Crystal & Symmetry & Theory & Θ$_{D}$ (elastic) [K] & experimental value \\
\hline
titanium dioxide (TiO$_{2}$) & P3$_{2}$21 & PET-MAD-S 1.6 (machine-learned potential) & 324.3 & TiO2 (phase not stated): Debye temperature = 760 K (calorimetric, low-temperature limit) \\
hexagonal close-packed magnesium & - & MEAM (force field) & 383.4 & Debye temperature = 400 K (hcp) \\
LiSbS$_{3}$ & R3c & DFT (PBE) & 317.5 & - \\
GeSn$_{2}$N$_{4}$ & P2$_{1}$/m & PET-MAD-S 1.6 (machine-learned potential) & 369.4 & - \\
cubic perovskite cesium cadmium chloride & - & DFT-LDA & 230.6 & - \\
ZrSi$_{5}$N$_{8}$ & R-3m & GFN1-xTB (tight binding) & 915.5 & - \\
lithium indium diselenide (LiInSe$_{2}$) & P-4m2 & DFT (PBEsol) & 197.0 & LiInSe2 (Pna21): Debye temperature = 265 K (calorimetric, adiabatic microcalorimetry from 2 K) \\
InB5P6 & Cm & PET-OMat-S (machine-learned potential) & 672.7 & - \\
TiMoRu$_{2}$ & P4/mmm & DFT (PBEsol) & 455.9 & - \\
YAlN$_{2}$ & R-3m & DFT (PBEsol) & 646.9 & - \\
Ca2ScTaO6 & Pmm2 & DFT (PBE) & 436.5 & - \\
AsN & Cmc21 & rev-vdW-DF2 & 345.4 & - \\